{"compound": "(10-10) CoMn₅ surface", "space_group": "P-62m", "system": "11.1 Å film", "method": "PBEsol", "remark": "doubtful", "net magnetic moment [μB per atom]": 0.62}
{"compound": "(010) B₄Nb₂Sc surface", "space_group": "Immm", "system": "5.0 Å film", "method": "r2SCAN+rVV10", "surface energy [J/m²]": 4.11}
{"compound": "(110) CoFeZn surface", "space_group": "I4mm", "system": "10.1 Å film", "method": "HISS", "remark": "doubtful: it includes the strain energy of another functional's geometry", "surface energy [J/m²]": 1.65}
{"compound": "Cd₃Mg₂S₄Te", "space_group": "R3m", "method": "PET-OMat-S (machine-learned potential)", "bulk modulus [GPa]": 48}
{"compound": "Ag₆Sn₂Zn", "space_group": "Immm", "system": "neutral zinc-on-silver antisite defect (11-fold site), 27-atom cell, from the pure elements", "method": "r2SCAN", "formation energy [eV]": 0.02}
{"compound": "Ca4ZnAl", "space_group": "P4/mmm", "system": "neutral Zn vacancy, 24-atom cell", "method": "PBEsol", "density of states within about 0.4 eV of the Fermi level [states/eV per atom]": 0.823}
{"compound": "stibnite Sb2S3", "space_group": "Pnma", "expt.": "volume 24.25 Å³/atom (diffraction)", "method": "rev-vdW-DF2", "volume [Å³ per atom]": 24.2}
{"compound": "AgIn₂MnS₂Se₂", "space_group": "Fmm2", "method": "HSE06", "largest spin moment on one atom [μB]": 4.362}
{"compound": "(110) Ag₅Pt surface", "space_group": "P4/mmm", "system": "8.0 Å film", "method": "HSE06", "theoretical band gap [eV]": 0.00}
{"compound": "MgAg8Sn2", "space_group": "C2/m", "system": "(110) surface, 7.9 Å film", "method": "HSE12s", "remark": "doubtful: it includes the strain energy of another functional's geometry", "surface energy [J/m²]": 0.86}
{"compound": "AlLa₂Mg", "space_group": "P4/mmm", "system": "neutral lanthanum-on-aluminum antisite defect, 32-atom cell, from the pure elements", "method": "r2SCAN+SOC", "remark": "doubtful: it includes the strain energy of another functional's geometry", "formation energy [eV]": 1.03}
{"compound": "(010) σ-nickel(II) pyrophosphate surface", "space_group": "P2₁/c", "system": "14.7 Å film", "method": "r2SCAN+rVV10", "remark": "not the ground state", "surface energy [J/m²]": 0.94}
{"compound": "Ba₂MoO₆Ti", "space_group": "Fm-3m", "system": "neutral missing molybdenum atom, 40-atom cell", "method": "vdW-DF3-opt2", "remark": "doubtful", "density of states within about 0.4 eV of the Fermi level [states/eV per atom]": 0.123}
{"compound": "V5S4", "space_group": "I4/m", "system": "Ru substituting for V (7-fold site), 6.67% Ru", "method": "PBEsol", "density of states within about 0.4 eV of the Fermi level [states/eV per atom]": 0.622}
{"compound": "(10-10) BP₂Ru₃Sc₃ surface", "space_group": "P-62m", "system": "11.3 Å film", "method": "r2SCAN", "density of states within about 0.2 eV of the Fermi level [states/eV per atom]": 0.429}
{"compound": "HgSSeZn", "space_group": "Pm", "system": "neutral selenium-on-sulfur antisite defect (next to 1 Hg and 3 Zn), 32-atom cell", "method": "HSE06", "theoretical widest gap near the Fermi level [eV]": 1.007, "theoretical gap between filled and empty levels [eV]": 1.007}
{"compound": "Al₂SbZr₅", "space_group": "Fmmm", "system": "tin-for-antimony substitution, 1 in 4", "method": "r2SCAN", "substitution energy [eV]": 0.77}
{"compound": "BBe₂FO₃", "space_group": "R-3c", "system": "selenium-for-oxygen substitution, 1 in 18", "method": "r2SCAN", "theoretical widest gap near the Fermi level [eV]": 5.356, "theoretical gap between filled and empty levels [eV]": 5.356}
{"compound": "SrZn2", "space_group": "P63/mmc", "system": "Mg substituting for Zn (6-fold site), 1 in 24", "method": "PBEsol", "substitution energy [eV]": 0.39}
{"compound": "MoSTe₃W", "space_group": "Cm", "system": "antimony-for-tellurium substitution (site 1 of 3), 1 in 12", "method": "r2SCAN", "remark": "doubtful: it includes the strain energy of another functional's geometry", "substitution energy [eV]": 1.21}
{"compound": "AsP₃V₁₂", "space_group": "Fm-3", "method": "SevenNet-0 (machine-learned potential)", "volume [Å³ per atom]": 12.8}
{"compound": "(100) Co₅Ta surface", "space_group": "Cmmm", "system": "7.1 Å film", "method": "PBEsol", "work function [eV]": 4.63}
{"compound": "(100) RhSn₂SrZn surface", "space_group": "P4/nmm", "system": "6.9 Å film", "method": "MACE-MPA-0 (machine-learned potential)", "surface energy [J/m²]": 0.72}
{"compound": "(11-20) HgPSb surface", "space_group": "P3m1", "system": "3.8 Å film", "method": "HSE06", "theoretical band gap [eV]": 1.04}